Calculated properties

| Crystal | Symmetry | Case | experimental value | Functional | Result |
|---|---|---|---|---|---|
| TiVO4 | P-42_1m | - | - | DFT (PBEsol) | cell parameter a 4.562 Å; c lattice constant 5.771 Å; ρ_calc 4.503 g/cc; average nearest-neighbor distance 1.898 Å; minimum interatomic distance 1.873 Å |
| GeAsSe | Pnna | - | a = 5.062, b = 10.117, c = 11.687 Å (diffraction, on the paper's own axes), density = 5.03 g/cm³ (X-ray density, X-ray diffraction) | PBE+D3(BJ) | cell parameter a 5.113 Å; lattice constant b 10.19 Å; c lattice constant 11.48 Å; ρ_calc 5.030 g/cc; average nearest-neighbor distance 2.415 Å; mean interlayer distance 5.740 Å |
| In2Al3AsSb4 | Cm | - | - | DFT (PBE) | cell parameter a 7.697 Å; lattice constant b 4.444 Å; c lattice constant 18.38 Å |
| ScTaC2 | R-3m | - | - | DFT (PBEsol) | cell parameter a 3.170 Å; c lattice constant 15.76 Å |
| CsCl-type RuSi | Pm-3m | As substituting for Si, 1 in 16 | - | r2SCAN meta-GGA | cell parameter a 2.925 Å; mean dopant–neighbour distance over the 8 closest atoms 2.558 Å; per-atom volume change ΔV/V0 0.911 % |
| Ga6P5As | Cm | Zn_Ga (site 5 of 6), 1 in 18 | - | DFT (PBE) | cell parameter a 13.15 Å; lattice constant b 3.892 Å; c lattice constant 11.19 Å; mean dopant–neighbour distance over the 4 closest atoms 2.409 Å; per-atom volume change ΔV/V0 -0.237 % |
| SrAg4AsSb | R3m | Te_As, 1 in 4 | - | DFT (PBEsol) | cell parameter a 4.623 Å; c lattice constant 24.56 Å; mean dopant–neighbour distance over the 4 closest atoms 2.866 Å; per-atom volume change ΔV/V0 1.608 % |
| Hf2TiC3 | P-3m1 | - | - | DFT (PBE) | cell parameter a 3.223 Å; c lattice constant 7.859 Å |